ullmannite-type IrSbSe (P213) / SevenNet-l3i5 (machine-learned potential) / volume 20.6 Å3/atom
AgZn₂GaO₄ (I222) / MACE-MPA-0 (machine-learned potential) / volume 13.2 Å3/atom
V₆CrFe (P4/mmm) / GGA-PBEsol / volume 12.2 Å3/atom
Ti₂MnPd₃Cd₂ (Fmmm) / PET-OMat-S (machine-learned potential) / volume 16.2 Å3/atom
Cs2GeBrCl4I (I4mm) / GGA-PBEsol / volume 31.9 Å3/atom
Au₃Cu (P6₃/mmc) / GGA-PBEsol / volume 15.7 Å3/atom; vs measured: Au3Cu (Pm-3m): volume = 15.76 Å³/atom (diffraction)
AuAg₂In (I4/mmm) / GGA-PBEsol / volume 17.8 Å3/atom
Y2GaSi2 (Immm) / r²SCAN+D3(BJ) / volume 20.1 Å3/atom
Mn2Pd4MgBi (C2/m) / GGA-PBEsol / volume 16.1 Å3/atom
NaOsF₆ (C2) / SevenNet-0 (machine-learned potential) / volume 15.9 Å3/atom
YAu2Ga2 (I4/mmm) / PET-MAD-S 1.6 (machine-learned potential) / volume 19.6 Å3/atom
Li₂V₂Os₂SnPb (P4̄m2) / HSE / volume 14.9 Å3/atom
LaRhSiN (P4/nmm) / SevenNet-l3i5 (machine-learned potential) / volume 16.9 Å3/atom
PbFAt (P4/nmm) / rev-vdW-DF2 / volume 28.1 Å3/atom
Y₂SnTe₄ (C2/m) / r²SCAN / volume 35.9 Å3/atom
Hf₄Mn₃Ir (Pmmm) / HISS / volume 16.2 Å3/atom
HfV₆Ge₆ (P6/mmm) / PET-MAD-S 1.6 (machine-learned potential) / volume 15.0 Å3/atom
SiGe (P2₁) / GFN1-xTB (tight binding) / volume 21.2 Å3/atom
Pb₅SnSe₄S₂ (P2/m) / r²SCAN / volume 28.2 Å3/atom
Ti₂WCo₃Ge₃ (Amm2) / r²SCAN (remark: doubtful) / volume 13.4 Å3/atom
magnesium hafnate (R3̄) / TM / volume 11.4 Å3/atom
K₆Na₆Bi₃Sb (Cm) / PET-OMat-S (machine-learned potential) / volume 38.3 Å3/atom
Co₂Ni₃PtSi₆ (Pm) / r²SCAN / volume 11.8 Å3/atom
WS₂O (P4/mmm) / GGA-PBEsol / volume 20.6 Å3/atom
Sn₂PtS₆ (C2/m) / r²SCAN+D3(BJ) / volume 21.6 Å3/atom
Pd₆AgAlGa (Fmm2) / SCAN+rVV10 / volume 14.6 Å3/atom
PtPd₂Au (C2/m) / r²SCAN / volume 15.6 Å3/atom
SrMg₂Sb₂O₈ (P3̄) / MS2 / volume 17.3 Å3/atom
SrPd₅Bi₂ (Immm) / MACE-MPA-0 (machine-learned potential) / volume 21.9 Å3/atom
GaBSi₄P₂ (I4̄) / M06-SX / volume 17.2 Å3/atom
YSc₂WHf₃N₈ (C2/m) / MACE-MPA-0 (machine-learned potential) / volume 12.4 Å3/atom
Sr₃CaS₄ (Cmmm) / GAM / volume 27.1 Å3/atom